According to DFT-PBE, Na<sub>2</sub>Li<sub>2</sub>SSe (space group R3m, rhombohedral) (remark: without LO-TO splitting) has a highest Γ-point phonon frequency of 295 1/cm.
At the PBE+D3(BJ) level, PbSnP<sub>2</sub> (space group R3m, rhombohedral) (+3% biaxial strain in the (0001) plane) (remark: without LO-TO splitting) shows a highest Γ-point phonon frequency of 356 1/cm.
According to DFT-PBEsol, SnSi<sub>4</sub>C<sub>5</sub> (space group P3m1, trigonal) (remark: without LO-TO splitting) has a highest Γ-point phonon frequency of 916 1/cm.
According to PET-OMat-S (machine-learned potential), NiCoAl<sub>2</sub> (space group R3m, rhombohedral) (remark: without LO-TO splitting) has a highest Γ-point phonon frequency of 372 1/cm.
According to PET-OMat-S (machine-learned potential), NbTa<sub>3</sub>O<sub>8</sub> (space group Immm, orthorhombic) (remark: without LO-TO splitting) has a highest Γ-point phonon frequency of 706 1/cm.
At the MACE-MPA-0 (machine-learned potential) level, MgGa<sub>2</sub>P<sub>2</sub> (space group R-3m, rhombohedral) (remark: without LO-TO splitting) shows a highest Γ-point phonon frequency of 286 1/cm.
According to SevenNet-l3i5 (machine-learned potential), Sb<sub>2</sub>Fe<sub>2</sub>P<sub>3</sub>Cl<sub>3</sub> (space group Pmm2, orthorhombic) (remark: doubtful: it relaxed to a cell whose proportions differ from the given one's by over 8%; without LO-TO splitting) has a highest Γ-point phonon frequency of 507 1/cm.
According to DFT-PBEsol, wurtzite BAs (space group P6<sub>3</sub>mc, hexagonal) (+1.2% biaxial strain in the (0001) plane) (remark: without LO-TO splitting) has a highest Γ-point phonon frequency of 694 1/cm. In experiments on unstrained BAs (zinc blende, F-43m), the highest zone-centre phonon is 698 cm⁻¹ (single crystal, 294 K, Raman spectroscopy).
According to MACE-MPA-0 (machine-learned potential), RuCo<sub>4</sub>Cu (space group C2/m, monoclinic) (remark: without LO-TO splitting) has a highest Γ-point phonon frequency of 235 1/cm.
At the PBE+D3 level, InAlSb<sub>2</sub> (space group R3m, rhombohedral) (+2.25% shear strain between [11-20] and [0001]) (remark: without LO-TO splitting) shows a highest Γ-point phonon frequency of 308 1/cm.
According to DFT-PBEsol, RbAgI2 (space group P-3m1) (at 4 GPa) (remark: without LO-TO splitting) has a highest Γ-point phonon frequency of 127 1/cm.
According to DFT-PBE, LaAgO2 (space group P63/mmc) (at 20 GPa) (remark: without LO-TO splitting) has a highest Γ-point phonon frequency of 723 1/cm.
At the Stillinger-Weber (force field) level, Zn<sub>2</sub>SSe (space group P3m1, trigonal) (-1% uniaxial strain along [11-20]) (remark: without LO-TO splitting) shows a highest Γ-point phonon frequency of 447 1/cm.
At the PET-OMat-S (machine-learned potential) level, NbNiCo<sub>2</sub> (space group P4/mmm, tetragonal) (remark: without LO-TO splitting) shows a highest Γ-point phonon frequency of 247 1/cm.
According to PET-OMAD-S (machine-learned potential), hexagonal TiB<sub>2</sub> (remark: without LO-TO splitting) has a highest Γ-point phonon frequency of 886 1/cm.
According to PET-OMat-S+D3(BJ) (machine-learned potential), Rb4CdAsP (space group R3m) (on the lattice of K4CdAsP) (remark: without LO-TO splitting) has a highest Γ-point phonon frequency of 347 1/cm.